Computed values

Compound	Symmetry	Functional	Bulk modulus K [GPa]	measured
hexagonal Y₅Si₃	P6₃/mcm, No. 193	DFT-r2SCAN	75	-
monoclinic Ti₃ON	C2/m, No. 12	DFT-r2SCAN	209	-
monoclinic BaCu₃As₂	C2/m, No. 12	DFT-r2SCAN	65	-
Ti4Re3Ni	P4/mmm	DFT-r2SCAN	217	-
hexagonal DyNiZn	P6̄2m, No. 189	DFT-r2SCAN	97	-
tetragonal LaFeRhSi₂	I4̄m2, No. 119	DFT-r2SCAN	110	-
Zn3BeS4	R3m	r2SCAN+rVV10	85	-
tetragonal AgMg₂AlTe₄	I4̄2m, No. 121	DFT-r2SCAN	41	-
α-Zn₂V₂O₇	-	DFT-r2SCAN	62	bulk modulus 58 GPa (powder, synchrotron XRD under pressure)
cubic VOs	Pm3̄m, No. 221	DFT-r2SCAN	295	-
orthorhombic BaNi₅Ge₃	Cmcm, No. 63	DFT-r2SCAN	122	-
trigonal Ge₂Te₃	P3̄1m, No. 162	r2SCAN+U+rVV10	32	-
orthorhombic ThPd₄	Imma, No. 74	DFT-r2SCAN	151	-
hexagonal Fe₃GaSn₂	P6/mmm, No. 191	DFT-r2SCAN	107	-
hexagonal CaNi₂Zn₃	P6/mmm, No. 191	DFT-r2SCAN	98	-
Sc2NiAs	Amm2	DFT-r2SCAN	110	-
chalcopyrite CuAlS₂	-	r2SCAN+rVV10	91	bulk modulus 99 GPa (chalcopyrite)
LiGaS2	Pna21	DFT-r2SCAN	47	-
spiroffite (Mn₂Te₃O₈)	-	DFT-r2SCAN	45	-
LaCu7O12	Im-3	r2SCAN+U	198	-
perite PbBiO₂Cl	-	DFT-r2SCAN	52	PbBiO2Cl (tetragonal Sillen X, I4/mmm): bulk modulus 56 GPa (powder, 300 K, high-pressure synchrotron XRD)
hexagonal ordered InTe₀.₅Se₀.₅	P6̄m2, No. 187	r2SCAN+rVV10	25	-
rhombohedral Sc₂Cu₂P₃	R3̄m, No. 166	DFT-r2SCAN	114	-
Fe3Pt4Ag	P4/mmm	DFT-r2SCAN	199	-
tetragonal MgPt₈	I4/mmm, No. 139	DFT-r2SCAN	243	-
tetragonal YPd₂Si₂	I4/mmm, No. 139	DFT-r2SCAN	142	-
triclinic CaGa₂Ge₂O₈	P1̄, No. 2	r2SCAN+rVV10	71	-
o-SiP₂	Pbam, No. 55	r2SCAN+rVV10	26	SiP2 (phase not stated): bulk modulus 128.4 GPa (298 K)
orthorhombic InS	-	r2SCAN+rVV10	35	-
Sr5TaN5	Pbcm	DFT-r2SCAN	80	-
rhombohedral Ag₃Al	R3, No. 146	DFT-r2SCAN	107	-
monoclinic La₂PtSi₂	C2/m, No. 12	DFT-r2SCAN	79	-